## ZrNbRu2 (P4/mmm)
PBEsol results
V/N: 16.1 Å³ per atom

## rhombohedral ScAuS2 (scandium gold sulfide) (R3m, #160)
HSE06 results
V/N: 20.7 Å³ per atom

## orthorhombic BaRu2P2 (barium ruthenium phosphide) (Fmmm, #69)
r2SCAN+SOC results
V/N: 19.9 Å³ per atom

## ZrPt2S2Te4 (P3m1), at 1.5 GPa
vdW-DF3-opt1 results
V/N: 22.8 Å³ per atom

## rock salt CdS
HSEsol results
V/N: 19.6 Å³ per atom
measured: CdS (F-43m): volume 24.81 Å³/atom (diffraction)

## monoclinic ZnBeSi2Sb2P2 (C2, #5)
BLYP results
V/N: 23.2 Å³ per atom

## rhombohedral SnPb4SSe4 (R3m, #160)
revPBE0 results
V/N: 29.0 Å³ per atom

## Zr2N2Te (P63/mmc), at 15 GPa
AM05 results
V/N: 14.9 Å³ per atom

## tetragonal Zn-Cu compound Zn5Cu4 (I4/mmm, #139)
MACE-MPA-0 (machine-learned potential) results
V/N: 13.1 Å³ per atom

## rhombohedral Fe-Ru-Al compound FeRu2Al (R-3m, #166)
PET-OMat-S (machine-learned potential) results
V/N: 13.3 Å³ per atom

## orthorhombic Sc-Zn compound Sc2Zn (Cmcm, #63)
vdW-DF-cx results
V/N: 19.7 Å³ per atom

## T′-CuLa2O4 (I4/mmm, #139), -0.75% equibiaxial strain in (100)
r2SCAN results
V/N: 14.2 Å³ per atom
measured: unstrained CuLa2O4 (Cmce): volume 13.58 Å³/atom (diffraction)